Computed values

Formula; Symmetry; Case; Functional; Result; experiment
MnCo₂Ge; Fm-3m; +3% biaxial strain parallel to (001); MS-PBEl; mean atomic volume 11.8 Å^3/atom; -
Fe6AlGe; P-6m2; spins ferromagnetic; PBEsol; "elastic constant C13 106.2 GPa; elastic constant C33 351.6 GPa; elastic constant C44 61.03 GPa; largest single-site spin moment (m_max) 2.133 Bohr magnetons; isotropic Poisson ratio (VRH) 0.324; polycrystalline P-wave velocity 5.956 km/s"; -
Cs2CaMn2Te4; C2/m; -; PBEsol; mean atomic volume 34.6 Å^3/atom; -
Cd5S2Te3; R-3m; -; HSE06; calculated band gap 0.00 eV; -
AlSI; P2₁/m; -; rev-vdW-DF2; calculated band gap 1.42 eV; -
C10H14O4Pd; P-1; -; HSE06; calculated minimum direct band gap 3.751 eV; -
Fe₄CoNi₁₅; P4/mmm; -3% [110] uniaxial strain; HISS; calculated band gap 0.00 eV; -
NiIr2Cu3; Pmmm; -; PBEsol; bulk modulus B 237 GPa; -
Mg₇Se₆Te; R3m; -; WC; hole conductivity effective mass (directional harmonic mean) 0.504 m₀; -
CrF₅ (chromium(V) fluoride); C2/m; -; rev-vdW-DF2; mean atomic volume 12.7 Å^3/atom; -
laitakarite (Bi4Se3); R-3m; -2% biaxial strain in the (10-10) plane; rVV10; mean atomic volume 31.2 Å^3/atom; unstrained Bi4Se3 (R-3m): volume 30.08 Å³/atom (diffraction)
WAu2; P6/mmm; -; optB86b-vdW; "near-Fermi-level density of states (DOS, window half-width ≈ 0.2 eV) 0.997 states/eV per atom; average band velocity magnitude at E_F 2.816 10⁵ m/s"; -